Computed values

We ran DFT (r2SCAN) on the scandium nitride Sc2N (P6_3mc, No. 186) (+2.4% biaxial strain in the (11-20) plane) and found that its ε_⊥ (normal to the (11-20) plane) is -0.977 %.
We ran hybrid DFT (HSE06) on Ti3ZrSb2P2 (P3m1, No. 156) and found that its computed band gap is 0.00 eV.
We ran HSE06+D3(BJ) on VSn2S5Se (P3m1) and found that its enthalpy of formation is -0.70 eV atom⁻¹.
We ran DFT (r2SCAN) on intermetallic ScAuAg (I4mm, No. 107) (-1% uniaxial strain along [110]) and found that its average lateral strain is 0.213 %.
We ran hybrid DFT (HSE06) on cubic PbTiO3 (Pm-3m) and found that its computed lowest direct band-gap energy E_dir is 2.731 eV.
We ran DFT (r2SCAN) on Au2AgZn (P4/mmm) and found that its room-temperature resistivity is 5.4 uOhm cm.
When intermetallic Sc2LaNi (P4mm, No. 99) is calculated with TM, the density of states within about 0.2 eV of the Fermi energy is 1.499 states/eV per atom and the ⟨v_F⟩ is 2.095 10⁵ m/s.
When the yttrium manganese ruthenium germanide YMnRuGe2 (F222, No. 22) is calculated with DFT-PBEsol, the computed band gap is 0.00 eV.
When hexagonal perovskite NiBaO3 (+1.5% biaxial strain in the (10-10) plane, other dimensions held) is calculated with DFT (r2SCAN), the mean NN distance is 2.068 Å, the smallest first-neighbour distance of barium is 2.833 Å and the longest Ba–neighbour distance in the first coordination sphere is 3.061 Å.
We ran MACE-MPA-0 (machine-learned potential) on the calcium silver bismuth oxide CaAgBiO4 (I-4, No. 82) (remark: without LO-TO splitting) and found that its highest Γ-point phonon frequency is 541 cm^-1.
We ran mBEEF on intermetallic Nb2Os3Sn2 (R3m, No. 160) (remark: doubtful: the gap is so narrow that the bands may be inverted) and found that its directionally averaged hole effective mass (harmonic mean) is 0.437 m0.
When intermetallic TaNbMn2 (P4/mmm, No. 123) is calculated with hybrid DFT (HSE06) (remark: doubtful: it includes the strain energy of another functional's geometry), the enthalpy of formation is 0.45 eV atom⁻¹.
We ran TPSS on the potassium palladium chloride K2PdCl4 (P4/mmm, No. 123) and found that its computed lowest direct band-gap energy E_dir is 1.631 eV. In experiments on it, the optical gap is 1.83 eV (single crystal, 8 K, optical absorption).
We ran DFT-PBEsol on NiPt2B3 (C2/m) and found that its bulk modulus is 219 GPa.
When Pb2AsI (R3m, No. 160) is calculated with hybrid DFT (HSE06) (remark: doubtful: it includes the strain energy of another functional's geometry), the enthalpy of formation is -0.35 eV atom⁻¹.
We ran DFT (r2SCAN) on the indium bismuth telluride In2BiTe (R-3m, No. 166) and found that its lowest zone-centre optic mode frequency (negative when imaginary) is 63.85 cm^-1.
We ran PET-OMAD-S (machine-learned potential) on Cu2V4CN (P-3m1, No. 164) (remark: without LO-TO splitting) and found that its highest Γ-point phonon frequency is 730 cm^-1.
We ran DFT (LDA) on BeMgSi2As4 (I-4, No. 82) and found that its volume per atom is 20.6 A^3/atom.
When Sn3SiGe4 (Cm, No. 8) (at 2 GPa) is calculated with DFT (LDA), the density of states within about 0.2 eV of the Fermi energy is 0.072 states/eV per atom.
When LiRbGeF6 (P312, No. 149) (+3.6% shear strain between [0001] and [1-100]) is calculated with DFT (r2SCAN), the computed lowest direct band-gap energy E_dir is 7.331 eV.
When intermetallic Ti3Nb3Pt2 (Pmm2, No. 25) is calculated with DFT (LDA), the density of states within about 0.2 eV of the Fermi energy is 0.683 states/eV per atom.
When the strontium selenide Sr2Se3 (I4_1md, No. 109) is calculated with DFT-PBEsol (remark: without LO-TO splitting), the highest Γ-point phonon frequency is 240 cm^-1.
We ran r²SCAN+D3(BJ) on MgIn2Te4 (I-42m) (remark: doubtful) and found that its mean electronic dielectric constant ε_∞ is 7.530 and its polarization-averaged long-wavelength refractive index is 2.744.
We ran optB88-vdW on α-SnSe (Pnma) (+2.25% shear strain between [010] and [100]) (remark: without LO-TO splitting) and found that its highest Γ-point phonon frequency is 174 cm^-1.
We ran DFT (LDA) on the lanthanum sulfide La2S3 (Pnma, No. 62) and found that its volume per atom is 23.8 A^3/atom. Experimentally, La2S3 (Pnma) has a volume of 25.78 Å³/atom (diffraction).
When FeSbS (Pmn2_1, No. 31) is calculated with PET-OMat-S (machine-learned potential), the lowest zone-centre optic mode frequency (negative when imaginary) is 123.1 cm^-1.
When TiMo2Si2C5 (P3m1) is calculated with hybrid DFT (HSE06), the computed band gap is 0.00 eV.
When intermetallic RbKLiBi (P2_1/m, No. 11) is calculated with DFT-PBEsol, the volume per atom is 38.1 A^3/atom.
We ran DFT (r2SCAN) on LaGe5 (Immm) (+0.75% biaxial strain in the (100) plane) and found that its density of states within about 0.2 eV of the Fermi energy is 0.406 states/eV per atom, its E_strained − E_unstrained is 1.099 meV per atom and its mean in-plane stress σ_∥ (positive = tensile) is 1.106 GPa.
We ran HISS on intermetallic MgRhZn (I4mm, No. 107) and found that its density of states within about 0.2 eV of the Fermi energy is 0.196 states/eV per atom and its ⟨v_F⟩ is 10.19 10⁵ m/s.
When Ta2Li2SeS3 (P3m1, No. 156) (+0.75% uniaxial strain along [1-100]) is calculated with DFT (r2SCAN), the average lateral strain is -0.163 %.
We ran GAM on La2Zn2AsSbO2 (P4mm) (+1.6% biaxial strain in the (001) plane) and found that its volume per atom is 21.9 A^3/atom.